DFT results

Formula, Symmetry, System, Method, Volume [Å³ per atom], observed
L12 Ni3Fe, Pm-3m, +1.5% biaxial strain in the (111) plane, DFT-PBEsol, 11, unstrained Ni3Fe (Pm-3m): volume = 11.14 Å³/atom (diffraction)
Cd2S7Sn5, "R3m, rhombohedral", -, DFT-PBEsol, 29, -